{"formula": "SrMn2Ge", "sg": "Cmcm", "xc": "r2SCAN meta-GGA", "average volume per atom [Å³ per atom]": 22.0}
{"formula": "Fe5Pd", "sg": "P4/mmm", "xc": "r2SCAN meta-GGA", "average volume per atom [Å³ per atom]": 12.4}
{"formula": "VS", "sg": "P6_3/mmc", "xc": "r2SCAN meta-GGA", "average volume per atom [Å³ per atom]": 15.7, "measured": "volume 14.21 Å³/atom (diffraction)"}
{"formula": "AlVO3", "sg": "R32", "xc": "HSE06 hybrid DFT", "average volume per atom [Å³ per atom]": 9.3}
{"formula": "Sc2Sn2O5", "sg": "P2_1/c", "xc": "r²SCAN+rVV10", "average volume per atom [Å³ per atom]": 14.7}
{"formula": "BiGeRuO7", "sg": "P1", "xc": "r²SCAN+rVV10", "average volume per atom [Å³ per atom]": 12.9}
{"formula": "NiTi2NbN5", "sg": "Cmcm", "xc": "r2SCAN meta-GGA", "average volume per atom [Å³ per atom]": 9.7}
{"formula": "Ta3N4", "sg": "Pnma", "xc": "r2SCAN meta-GGA", "average volume per atom [Å³ per atom]": 10.5}
{"formula": "ScNbF7", "sg": "Cmmm", "xc": "r²SCAN+rVV10", "average volume per atom [Å³ per atom]": 15.6}
{"formula": "CsPbVSe4", "sg": "P213", "case": "no spin", "xc": "r²SCAN+rVV10", "average volume per atom [Å³ per atom]": 33.0}
{"formula": "AlB8", "sg": "P-3m1", "xc": "r2SCAN meta-GGA", "average volume per atom [Å³ per atom]": 7.9}
{"formula": "FeSnSe2O6", "sg": "P-1", "xc": "r²SCAN+U+rVV10", "average volume per atom [Å³ per atom]": 14.2}
{"formula": "CrNbRuSe6", "sg": "C2/m", "xc": "r²SCAN+rVV10", "average volume per atom [Å³ per atom]": 21.0}
{"formula": "AgFeF5", "sg": "C2/c", "xc": "r²SCAN+U", "average volume per atom [Å³ per atom]": 14.2}
{"formula": "LaMn3Au2", "sg": "P6/mmm", "xc": "r2SCAN meta-GGA", "average volume per atom [Å³ per atom]": 20.1}
{"formula": "Ni12Al11Si", "sg": "P3", "xc": "r2SCAN meta-GGA", "average volume per atom [Å³ per atom]": 11.9}